First-principles data

[r²SCAN] CsCdTlCl6 (cesium cadmium thallium chloride) in P312, +1.5% biaxial strain in the (0001) plane: atomic volume = 35.3 Å³/atom
[HSE06+D3(BJ)] SnTaSSe3 in P3m1: atomic volume = 21.5 Å³/atom
[PBEsol] cubic yttrium sesquioxide in Ia-3: atomic volume = 14.7 Å³/atom [measured: volume = 14.89 Å³/atom (diffraction)]
[r2SCAN+SOC] La-Sc-In compound LaScIn4 in P6/mmm: atomic volume = 25.6 Å³/atom
[WC] Ni-Au-Sn compound Ni2AuSn2 in P3m1, at 3 GPa: atomic volume = 16.4 Å³/atom
[MACE-MPA-0 (machine-learned potential)] BaIrPdO6 (barium iridium palladium oxide) in P312, -1.6% biaxial strain in the (0001) plane: atomic volume = 15.6 Å³/atom
[TM] PtSi4C4Sn in P3m1: atomic volume = 12.5 Å³/atom
[r²SCAN] AlAgSTe in Cc: atomic volume = 25.6 Å³/atom